Q: What does DFT-r2SCAN give for CsO (Cmce) (+0.75% uniaxial strain along [010])?
A: The calculated minimum direct energy gap is 2.267 eV.

Task: estimate the PBEsol+DMFT result for B2 CoGa (Pm-3m).
Answer: largest local d moment surviving at long times in the paramagnet 0.214 μ_B, highest instantaneous on-site magnetic moment of the d electrons 1.370 μ_B and quasiparticle mass renormalisation 1.487

Task: estimate the PET-OMAD-S (machine-learned potential) result for Al2BiPTe4 (#10) (remark: without LO-TO splitting).
Answer: top zone-centre optical mode 250 cm^-1

Task: estimate the MACE-MPA-0 (machine-learned potential) result for SrB2SiS6 (#1).
Answer: formation energy -0.83 eV atom⁻¹

Q: What does DFT-r2SCAN give for the Nb-V-Au compound NbV3Au3 (#183) (remark: not the ground state; doubtful)?
A: The near-Fermi-level density of states (DOS, window half-width ≈ 0.4 eV) is 1.239 states/eV per atom and the highest Γ-point phonon frequency of the simulation cell is 290.4 cm^-1.

Q: What does r2SCAN+SOC give for the Ti-Cu compound TiCu3 (#225)?
A: The near-Fermi-level density of states (DOS, window half-width ≈ 0.2 eV) is 0.712 states/eV per atom.

Task: estimate the r2SCAN+D3(BJ) result for PbHgBr2I2 (C2/m).
Answer: formation energy -0.87 eV atom⁻¹

Q: What does DFT (LDA) give for LaCr2Si2C (#123) (uniaxially strained by -1% along [001])?
A: The V/N is 13.8 Å³/atom.

Q: What does DFT-r2SCAN give for Pt7Al (Fm-3m)?
A: The theoretical density is 19.21 g cm⁻³, the average distance from each atom to its closest neighbor is 2.771 Å, the a-axis lattice constant is 7.838 Å and the avg. NN distance at the Pt site (12 neighbors) is 2.771 Å.

Task: estimate the DFT-HSE06 result for the yttrium gold phosphide YAuP2 (#119).
Answer: near-Fermi-level density of states (DOS, window half-width ≈ 0.2 eV) 0.199 states/eV per atom and ⟨v_F⟩ 5.912 10⁵ m/s

Q: What does DFT-PBEsol give for the lithium platinum oxide Li2PtO3 (#12) (at 15 GPa)?
A: The calculated minimum direct energy gap is 2.159 eV.
Measurements on Li2PtO3 (C2/m) at ambient pressure find a band gap of 2.3 eV (UV-visible reflectance).

Task: estimate the PET-OMat-S (machine-learned potential) result for the Ca-Pd-Pt compound Ca2PdPt3 (#166).
Answer: Debye temperature from elastic constants 260.5 K

Q: What does Stillinger-Weber (force field) give for CdHgSTe (#25)?
A: The G_H is 20.84 GPa, the polycrystalline Young's modulus (Hill) is 54.73 GPa, the Poisson's ratio (Voigt–Reuss–Hill average) is 0.313, the polycrystalline longitudinal sound velocity is 3.366 km s⁻¹, the S-wave velocity of the polycrystalline material is 1.755 km s⁻¹ and the Debye temperature from elastic constants is 190.3 K.

Task: estimate the SevenNet-l3i5 (machine-learned potential) result for MnCo2Sn (Fm-3m) (+3% uniaxial strain along [110]).
Answer: V/N 13.5 Å³/atom
As measured, unstrained MnCo2Sn (Fm-3m) has a volume of 13.57 Å³/atom (diffraction).

Q: What does LC-ωPBE give for CuAgAl2C2O2Cl8 (P1)?
A: The calculated energy band gap is 11.17 eV.

Q: What does PBEsol+D4 give for KAlSbH (#160) (biaxial ε_∥ = +2%, (0001) plane)?
A: The V/N is 25.7 Å³/atom.

Task: estimate the DFT-PBEsol result for the Rh-Ni-Zn compound RhNi2Zn3 (#123).
Answer: ρλ figure of merit for basal-plane transport 10.66 10⁻¹⁶ Ω m², product of resistivity and electron mean free path along the c direction 20.56 10⁻¹⁶ Ω m² and Poisson's ratio (Voigt–Reuss–Hill average) 0.339

Task: estimate the PET-OMAD-S (machine-learned potential) result for the potassium rhodium selenide KRhSe2 (#166).
Answer: G_H 25.85 GPa, polycrystalline Young's modulus (Hill) 66.99 GPa, elastic constant C11 116.0 GPa, elastic constant C12 40.45 GPa, elastic constant C13 38.08 GPa and elastic constant C33 57.90 GPa

Q: What does DFT-r2SCAN give for CsBeBrCl2 (#9) (uniaxially strained by +2.4% along [100])?
A: The V/N is 32.0 Å³/atom.

Task: estimate the PBEsol+DMFT result for MnIr5 (P2/m).
Answer: largest local d moment surviving at long times in the paramagnet 2.167 μ_B and highest instantaneous on-site magnetic moment of the d electrons 2.853 μ_B

Task: estimate the DFT-PBEsol result for YPtSb (F-43m).
Answer: a-axis lattice constant 6.529 Å, theoretical density 9.685 g cm⁻³ and average distance from each atom to its closest neighbor 2.827 Å
When it is measured, a = 6.516 Å (diffraction).

Q: What does r2SCANh+SOC give for Zn2SnGeAs4 (#82)?
A: The calculated minimum direct energy gap is 0.826 eV.

Q: What does LAK give for NiPtCl6 (R-3)?
A: The maximum local spin moment is 1.587 μ_B.

Task: estimate the DFT-r2SCAN result for the cadmium mercury telluride Cd5HgTe6 (#157).
Answer: theoretical density 5.987 g cm⁻³, average distance from each atom to its closest neighbor 2.839 Å, a-axis lattice constant 8.024 Å, unit-cell parameter c 7.601 Å, average bond length from Cd to its 4 closest atoms 2.840 Å and average bond length from Hg to its 4 closest atoms 2.849 Å

Task: estimate the SevenNet-l3i5+D3(BJ) (machine-learned potential) result for Ba2HgO2Br2 (#12) (uniaxially strained by +2.4% along [001]).
Answer: V/N 27.1 Å³/atom

Task: estimate the PET-OMat-S+D3(BJ) (machine-learned potential) result for B3N2As (#119) (at 2.5 GPa).
Answer: average κ_L at 300 K 98.15 W m⁻¹ K⁻¹, phonon thermal conductivity perpendicular to the c-axis at 300 K 121.2 W m⁻¹ K⁻¹ and directionally averaged lattice thermal conductivity at 300 K without isotope scattering 102.9 W m⁻¹ K⁻¹

Task: estimate the TASK result for the indium aluminum oxide InAlO3 (#161).
Answer: calculated minimum direct energy gap 4.069 eV

Task: estimate the DFT-PBEsol result for CaIrGe2 (R-3m).
Answer: softest optical mode frequency at q = 0 (negative if unstable) 79.06 cm^-1

Q: What does DFT-PBEsol give for the strontium tin selenide Sr4SnSe5 (#166) (remark: without LO-TO splitting)?
A: The top zone-centre optical mode is 193 cm^-1.

Task: estimate the DFT-PBEsol result for the magnesium zinc selenide Mg3ZnSe4 (#166) (remark: doubtful).
Answer: ε_∞ (isotropic average) 7.821, average κ_L at 300 K 1.400 W m⁻¹ K⁻¹, phonon thermal conductivity perpendicular to the c-axis at 300 K 1.387 W m⁻¹ K⁻¹, lattice thermal conductivity κ_L along c at 300 K 1.425 W m⁻¹ K⁻¹, directionally averaged lattice thermal conductivity at 300 K without isotope scattering 1.411 W m⁻¹ K⁻¹ and directionally averaged long-wavelength refractive index 2.797

Q: What does DFT-PBEsol give for the calcium palladium nitride CaPdN (#131) (remark: doubtful: two programs disagree under PBEsol)?
A: The ħω_p,c is 1.163 eV and the product of resistivity and electron mean free path along the c direction is 247.1 10⁻¹⁶ Ω m².

Task: estimate the DFT-PBEsol result for SrNiGeN (P4/nmm).
Answer: formation energy -0.64 eV atom⁻¹